Simulation summary

revPBE+D3 predicts that CaO2H2 (P-3m1) has a calculated least direct gap of 4.54 eV. PBE0 predicts that FeBiBa2S5 (Pnma) has a Debye temperature of 219 K. GGA-PBE gives Lu2O3 (Ia-3) an elastic constant C33 of 228 GPa, an elastic constant C44 of 76.5 GPa and an elastic constant C66 of 76.5 GPa. HSE06+D3 predicts that Sc5Ge3 (P63/mcm) has a volume of 19 Å³ per atom. Measurements on SbSeI (Pnma) find a = 8.708, b = 4.131, c = 10.422 Å (on the paper's own axes). HSE06+D3 predicts that SbSeI (Pnma) has a lattice constant a of 8.507 Å, a lattice constant b of 4.065 Å and a lattice constant c of 10.234 Å. PBE+D3 predicts that tetragonal Nb5Ge3 has a formation energy of -0.6 eV per atom. r²SCAN gives perovskite MnEuO3 a cohesive energy of 5.54 eV per atom. vdW-DF3-opt2 predicts that β-Mo2Bi2O9 has a lattice constant a of 11.872 Å, a lattice constant b of 10.828 Å, a lattice constant c of 16.819 Å and a cell angle β of 134.64 degrees. Experimentally, Mn3Si (Fm-3m) has a formation enthalpy of -25.6 kcal/mol (298 K). r²SCAN0 gives Heusler-type Mn3Si a formation energy of 0.0 eV per atom. Experiment gives GaFeCo2 (Fm-3m) a net moment of 1.26 μB/atom. vdW-DF-cx gives Heusler GaFeCo2 a magnetic moment of 1.3 μB per atom. MS2 predicts that CsCl-type IrY has a spin moment of Ir of 0.00 μB. Experiment gives TeO2 (P41212) a formation enthalpy of -77.3 kcal/mol (298 K). LAK gives alpha-TeO2 (P41212) a formation energy of -1.1 eV per atom. Measurements on SnP2S6 (R3) find a band gap of 2.3 eV (layered rhombohedral R3, single crystal, UV-Vis-NIR transmission). PBE+D3 gives SnP2S6 (R3) a calculated band gap of 1.2 eV. Experimentally, FeTi (Pm-3m) has a Debye temperature of 529 K (CsCl type, Mossbauer lattice temperature from 78-295 K slope, bare Fe atom mass assumed, 57Fe Mossbauer recoil-free fraction). vdW-DF3-opt2 predicts that CsCl-type FeTi has a longitudinal speed of sound of 7.02 km/s, a transverse speed of sound of 3.82 km/s and a Debye temperature of 540 K. Measurements on Rh2S3 (Pbcn) find a band gap of 0.8 eV (orthorhombic, thermal gap). vdW-DF2 gives bowieite (Rh2S3) a calculated least direct gap of 0.12 eV. Experimentally, MnF2 (P42/mnm) has a band gap of 9.0 eV (rutile). B3LYP predicts that rutile-type MnF2 (at the r2SCAN+U geometry) has a calculated least direct gap of 4.92 eV. In the lab, AlLiO2 (P41212) shows a = 5.169, c = 6.268 Å (γ). r²SCAN0 gives tetragonal γ-AlLiO2 a lattice constant a of 5.131 Å and a lattice constant c of 6.204 Å. In experiments on RhGd (Pm-3m), the formation enthalpy is -144.8 kJ/mol (powder, direct synthesis calorimetry). MACE-MPA-0 (a learned potential that was trained on PBE), at its own relaxed structure and not DFT's gives B2 RhGd a formation energy of -0.8 eV per atom. When ZrW2O8 (P213) is measured, the volume is 17.44 Å³/atom (diffraction). GGA-PBEsol gives ZrW2O8 (P213) a volume of 18 Å³ per atom. r²SCAN0 gives BiTeI (P3m1) (remark: the highest polar mode's) a TO phonon at Γ of 157 cm⁻¹. Measurements on NiHoSb (F-43m) find a = 6.262 Å (diffraction). PBE+U predicts that half-Heusler NiHoSb has a lattice constant a of 6.353 Å. Measurements on BP (F-43m) find an electronic permittivity of 8.2 (zinc-blende). r²SCAN+D3 gives zinc-blende BP (F-43m) an electronic permittivity of 8.74. r²SCAN-L predicts that CsCl-type CsBr has a volume of 40 Å³ per atom. Experimentally, AlCaSiN3 (orthorhombic, Cmc21) has a band gap of 4.91 eV. PBE0 predicts that AlCaSiN3 (Cc) has a calculated band gap of 5.5 eV. When Os2RbO6 (Fd-3m) is measured, the Debye temperature is 230 K (beta-pyrochlore, powder, 1 K, calorimetric, specific heat). vdW-DF3-opt2 predicts that Os2RbO6 (Fd-3m) has a longitudinal speed of sound of 5.90 km/s, a transverse speed of sound of 3.42 km/s and a Debye temperature of 463 K. MS2 predicts that NaCrSi2O6 (C2/c) has a magnetic moment of 0.3 μB per atom. In experiments on Sb2Se3 (Pnma), the volume is 26.92 Å³/atom (diffraction). r²SCAN0 predicts that antimonselite (Sb2Se3) has a volume of 30 Å³ per atom. BLYP gives MnGeP2 (I-42d) (remark: in its own antiferromagnetic order) a magnetic moment of 0.0 μB per atom. Experiment gives ZnKF3 (Pm-3m) an electronic permittivity of 2.17 (single crystal, infrared reflectivity at room temperature). HSE06+D3 predicts that perovskite ZnKF3 (Pm-3m) has an electronic permittivity of 2.19. When SiSe2 (Ibam) is measured, the formation enthalpy is -180 kJ/mol (298 K, thermochemical tables). OFR2 gives orthorhombic SiSe2 a formation energy of -0.4 eV per atom. As measured, Pb5P3O12Cl (P63/m) has a refractive index of 2.058 (pyromorphite, at 589 nm) and a size of the birefringence of 0.011 (pyromorphite, at 589 nm). r²SCAN gives chloropyromorphite (Pb5P3O12Cl) (at the r2SCAN+rVV10 geometry) (remark: of the electrons alone, at long wavelengths) a refractive index of 2.04 and a birefringence of 0.00206. Experimentally, NdPO4 (P21/c) has a static permittivity of 10.3 (ceramic, microwave frequency). r²SCAN predicts that monazite NdPO4 has a static dielectric constant of 11.